Computed values

## Ge₂Si₅ [Imma, No. 74], C substitutional on Ge, with 25% carbon
hybrid DFT (HSE06) results
theoretical widest DOS gap near the Fermi level E_F: 0.580 eV
theoretical energy separation between the highest filled and lowest empty states: 0.580 eV

## YNi2Si2 [I4/mmm]
RPBE results
density of states within about 0.4 eV of the Fermi energy: 0.600 states/eV per atom

## TiNbO₄(100) [I-4m2, No. 119], film thickness 7.8 Å
r2SCAN+rVV10 results
remark: doubtful: it includes the strain energy of another functional's geometry
surface formation energy: 0.95 J/m^2

## B2CS, sheet
HSE06@PBE results
remark: doubtful
VBM depth below vacuum: 5.32 eV

## Ta₂Si [Fm-3m, No. 225]
DFT (PBE) results
unit cell dimension a: 6.049 Å

## Li₂O(110) [Fm-3m, No. 225], film thickness 14.7 Å
HSE06@PBE results
theoretical bandgap energy: 4.86 eV
experiment: bulk Li2O (Fm-3m): band gap 8.0 eV

## CuIn₄ [Ccce, No. 68]
DFT (PBEsol) results
softest optical mode frequency at q = 0 (negative if unstable): 35.31 cm⁻¹

## K₂BiSbF₁₂ [Cmmm, No. 65]
DFT-LDA results
hole effective mass m_h* harmonically averaged over directions: 4.828 m_e
highest phonon frequency at q = 0 for the cell used in the calculation: 648.1 cm⁻¹
mixing enthalpy with respect to P42/mcm KBiF₆ and P42/mcm KSbF₆: 0.832 meV atom⁻¹

## MgZnO2 [P4/mmm], (110) surface, 6.4 Å film
HSE03 results
electron affinity χ: 2.80 eV

## ordered Si₀.₅Ge₂.₅N₄ [Pm, No. 6]
PET-OMat-S (machine-learned potential) results
mixing enthalpy with respect to P63/m Si₃N₄ and P63/m Ge₃N₄: 10.34 meV atom⁻¹

## VCrO₂Cl₂ [Pmm2, No. 25], freestanding sheet, 1 ML
rev-vdW-DF2 results
average nearest-neighbor distance ⟨d_NN⟩: 2.091 Å
separation of the outermost nuclei along the surface normal: 5.143 Å
unit cell dimension a: 3.235 Å
b lattice parameter: 3.812 Å

## TiSiC₂(11-20) [P3m1, No. 156], film thickness 6.5 Å
DFT (PBEsol) results
VBM depth below vacuum: 4.32 eV